Simulation summary

At the PET-MAD (a learned potential that was trained on r²SCAN), at its own relaxed structure and not DFT's level, β-beryllium diiodide shows a volume of 34.5 Å³/atom. Experiment gives BeI2 (I41/acd) a volume of 33.01 Å³/atom (diffraction).

According to r²SCAN+D4, CuAl2-type iron digermanide has a volume of 14.2 Å³/atom.

At the r²SCAN+D3 level, Cs2AgVS4 in Fddd shows a volume of 30.5 Å³/atom. In the lab, it shows a volume of 30.87 Å³/atom (diffraction).

At the rev-vdW-DF2 level, orthorhombic cesium lead tribromide (remark: it relaxed far from the starting structure) shows a volume of 39.6 Å³/atom. Experiment gives it a volume of 39.83 Å³/atom (diffraction).

According to PBE+D3, Os2Si3 in Pbcn has a volume of 13.9 Å³/atom. Experiment gives Os2Si3 (Pbcn) a volume of 13.74 Å³/atom (diffraction).

According to DFT-LDA, monoclinic NaV2O4 in No. 15 has a volume of 10.6 Å³/atom. When it is measured, the volume is 11.58 Å³/atom (293 K, diffraction).

According to HSEsol, GdRh2Si2 in I4/mmm has a volume of 16.0 Å³/atom.

According to AM05, Nb3Au in Pm-3n has a volume of 17.3 Å³/atom. In the lab, it shows a volume of 17.66 Å³/atom (diffraction).

At the rev-vdW-DF2 level, zhangpeishanite (barium fluoride chloride) shows a volume of 23.1 Å³/atom. Measurements on BaClF (P4/nmm) find a volume of 23.25 Å³/atom (diffraction).

According to DFT (PBEsol), tetragonal Na2MnGe2Se6 in No. 140 has a volume of 25.3 Å³/atom. Experimentally, it has a volume of 26.19 Å³/atom (153 K, diffraction).

According to r²SCAN+D3, orthorhombic Nd2Te3 (neodymium sesquitelluride) in No. 62 has a volume of 32.4 Å³/atom. As measured, it has a volume of 31.72 Å³/atom (153 K, diffraction).

At the DFT (PBE) level, rhombohedral Th3N4 (trithorium tetranitride) in No. 166 shows a volume of 17.1 Å³/atom. When Th3N4 (R-3m) is measured, the volume is 16.96 Å³/atom (diffraction).